Computed values

Hf4IrAu (space group P4/mmm) (+2% uniaxial strain along [001]) was studied in DFT-LDA, where its volume per atom equals 18.7 A^3/atom.
Within HSE, H<sub>4</sub>Rb<sub>4</sub>S<sub>3</sub>Te (space group Cm, monoclinic) is found to have a volume per atom of 26.7 A^3/atom.
Within rev-vdW-DF2, AsBiSr<sub>3</sub> (space group Pmmn, orthorhombic) is found to have a volume per atom of 36.9 A^3/atom.
Within BEEF-vdW, B<sub>3</sub>KS<sub>5</sub> (space group P1, triclinic) (-1.2% uniaxial deformation along [010]) is found to have a volume per atom of 21.4 A^3/atom.
ordered ZnS0.25Se0.25Te0.5 (space group Cm) (-1.5% [010] uniaxial strain) was studied in PET-OMat-S (machine-learned potential), where its volume per atom equals 25.5 A^3/atom.
monoclinic barium carbonate was studied in PBEsol+D3(BJ), where its volume per atom equals 14.9 A^3/atom. Experiment gives BaCO3 (Pnma) a volume of 15.19 Å³/atom (diffraction).
GaTi<sub>3</sub> (space group Pm-3n, cubic) was studied in HISS, where its volume per atom equals 16.2 A^3/atom. In experiments on GaTi3 (P63/mmc), the volume is 16.54 Å³/atom (diffraction).
WC-type ruthenium monoboride was studied in TPSS, where its volume per atom equals 10.1 A^3/atom.
LaLuPS (space group R3m, rhombohedral) was studied in GGA-PBEsol, where its volume per atom equals 22.4 A^3/atom.
Within revTPSS, HfPTi (space group P-62m, hexagonal) is found to have a volume per atom of 15.7 A^3/atom.
Within r²SCAN, Ge<sub>2</sub>O<sub>8</sub>TiZr (space group Imm2, orthorhombic) is found to have a volume per atom of 10.5 A^3/atom.
Within r2SCAN+SOC, ZrGaInAl (space group Pmmm) is found to have a volume per atom of 18.9 A^3/atom.
Au<sub>2</sub>InSn (space group I-4m2, tetragonal) was studied in TM, where its volume per atom equals 20.2 A^3/atom.
ordered Zr<sub>0.5</sub>Ti<sub>0.5</sub>Se<sub>2</sub> (space group P2/m, monoclinic) (biaxial ε<sub>∥</sub> = +1.5%, (100) plane) was studied in vdW-DF2, where its volume per atom equals 27.4 A^3/atom. Experimentally, unstrained Zr0.5Ti0.5Se2 (P2/m) has a volume of 23.13 Å³/atom (diffraction).
Within GGA-PBEsol, AlSi<sub>2</sub>Y<sub>2</sub> (space group Immm, orthorhombic) (biaxial ε<sub>∥</sub> = +1%, (001) plane) is found to have a volume per atom of 20.1 A^3/atom. As measured, unstrained AlSi2Y2 (Immm) has a volume of 20.17 Å³/atom (diffraction).
Ga<sub>2</sub>Se<sub>2</sub>Te (space group I4<sub>1</sub>md, tetragonal) (biaxial ε<sub>∥</sub> = -4.5%, (110) plane) was studied in HSE, where its volume per atom equals 27.8 A^3/atom. In the lab, unstrained Ga2Se2Te (I41md) shows a volume of 28.26 Å³/atom (diffraction).
Within PET-MAD-S 1.6 (machine-learned potential), FeRu3Ga12 (space group Amm2) (+3.6% biaxial strain in the (001) plane) is found to have a volume per atom of 17.9 A^3/atom.
Within HSEsol, Br<sub>4</sub>CuSr (space group I4/mcm, tetragonal) is found to have a volume per atom of 28.6 A^3/atom.
zinc-blende cadmium(II) telluride (space group F-43m, cubic) was studied in PBEsol+D3(BJ), where its volume per atom equals 33.0 A^3/atom. In experiments on it, the volume is 34.01 Å³/atom (diffraction).
GeNbRh (space group F-43m, cubic) was studied in MS0, where its volume per atom equals 17.3 A^3/atom.
Within r²SCAN, In<sub>3</sub>Zr (space group I4/mmm, tetragonal) (biaxial ε<sub>∥</sub> = -1.2%, (001) plane) is found to have a volume per atom of 22.0 A^3/atom.
Sn3PtS6Se2 (space group P3m1) was studied in r2SCAN+rVV10, where its volume per atom equals 22.9 A^3/atom.
Within r²SCAN, BaCu<sub>4</sub>O<sub>4</sub>Sr (space group I-4m2, tetragonal) is found to have a volume per atom of 15.6 A^3/atom.
Within r2SCAN+D3(BJ), 3R-tungsten(IV) sulfide (biaxial ε<sub>∥</sub> = +3%, (0001) plane) is found to have a volume per atom of 18.8 A^3/atom. As measured, unstrained WS2 (R3m) has a volume of 17.74 Å³/atom (diffraction).